Computed values

ordered Si0.5Ge0.5O2 (space group Cmmm), -2.25% biaxial strain in the (001) plane, other dimensions held by DFT-PBEsol → low-frequency dielectric constant 10.9
FeGa3 (space group P42/mnm), +2.4% biaxial strain in the (001) plane by DFT-r2SCAN (remark: doubtful) → hole conductivity effective mass (directional harmonic mean) 0.732 m_0
LiAgH2 (space group Pmn21) by DFT (LDA) → lowest optical phonon frequency at Γ (imaginary shown as negative) 67.50 1/cm
zinc-blende indium(III) phosphide (space group F-43m) by MS2 (remark: without LO-TO splitting) → highest Γ-point phonon frequency 303 1/cm; vs measured: highest zone-centre phonon = 304 cm⁻¹ (at room temperature, by Raman scattering, on a single crystal)
scandium mononitride (space group P-6m2) by PET-OMat-S+D3(BJ) (machine-learned potential) → ΔH_f -1.60 eV per atom; vs measured: ScN (Fm-3m): formation enthalpy = -67.5 kcal/mol
ordered LiCd0.5Zn0.5P (space group R3m), -2% biaxial strain in the (0001) plane by DFT-PBEsol → relative change in the (0001) interplanar spacing 0.977 %
ordered InAl0.5Ga0.5MgO4 (space group Pm), +1% uniaxial strain along [001] by DFT-PBE → longest center-to-vertex distance in the In coordination polyhedron 2.247 angstrom, average transverse strain -0.296 %
SnNbO3 (space group Pm-3m) by DFT-PBEsol → compression modulus 197 GPa
NiFe (space group R-3m), +1.6% biaxial strain in the (0001) plane, other dimensions held by EAM (force field) → strain energy E_s 7.339 meV/atom, half-trace of the in-plane stress tensor (compression negative) 6.400 GPa
CdZn3Te4 (space group Cm), -0.75% biaxial strain in the (001) plane by DFT-PBEsol → electron effective mass m* 0.08 m_0
CsH2PO4 (space group P21/m), -0.75% biaxial strain in the (001) plane by revPBE+D3(BJ) → computed lowest direct bandgap 5.545 eV
ordered Cd0.5Hg0.5InAlO4 (space group Pm) by HSE06@PBE → computed energy gap 1.88 eV
NbMn2Al (space group Fm-3m), -0.5% biaxial strain in the (001) plane by DFT-PBE → mass per unit volume 7.110 g/cm^3, nearest-neighbor distance averaged over all atoms 2.593 angstrom, d_min(Nb–first shell) 2.593 angstrom, longest center-to-vertex distance in the Nb coordination polyhedron 2.593 angstrom, relative change in the (001) interplanar spacing 0.490 %
sillimanite (Al2SiO5) by DFT (LDA) (remark: doubtful: it includes the strain energy of another functional's geometry) → ΔH_f -3.25 eV per atom; vs measured: formation enthalpy = -618.4 kcal/mol (sillimanite, 298 K)
ordered AuGa0.5Al0.5S2 (space group I-4), at 4.5 GPa by DFT-PBE → volumetric change -5.366 %
wurtzite Si0.5Ge0.5 (space group P63mc) by MACE-MPA-0 (machine-learned potential) → compression modulus 77 GPa
Mg2Mn3AlSe8 (space group R-3m), -1% biaxial strain in the (11-20) plane by DFT-PBEsol → density of states N(E) averaged over approximately E_F ± 0.4 eV 0.410 states/eV per atom, spin polarisation of the electronic states near the Fermi level 44.48 %, maximum site-projected spin moment 3.691 Bohr magnetons, strain energy E_s 1.405 meV/atom, half-trace of the in-plane stress tensor (compression negative) -0.979 GPa
Y2Sc2GaN5 (space group I4/mmm) by DFT-PBEsol (remark: doubtful: it includes the strain energy of another functional's geometry) → ΔH_f -1.55 eV per atom
ordered In0.5Ga0.25Al0.25N (space group I-4) by LAK → electron effective mass m* 0.17 m_0
MgAu2SiS4, sheet by HSE06@PBE → electron affinity 3.11 eV
molybdenum sulfoselenide (space group P-3m1), +2.4% biaxial strain in the (0001) plane by DFT-HSE06 (remark: doubtful: the step to a band edge, which was taken from another method's bands, may not hold here) → computed energy gap 0.99 eV; vs measured: MoSeS (P3m1): optical gap = 1.78 eV (film, 1 layer, 0 K, photoluminescence of the neutral exciton)
CdZnO2 (space group Cm), +1.5% biaxial strain in the (001) plane, other dimensions held by DFT-PBE (remark: doubtful) → strain energy E_s 4.067 meV/atom
Pb3TaPO8 (space group R3m) by rev-vdW-DF2 → ΔH_f -2.05 eV per atom
rock-salt vanadium mononitride (space group Fm-3m) by vdW-DF-cx → density of states N(E) averaged over approximately E_F ± 0.2 eV 0.834 states/eV per atom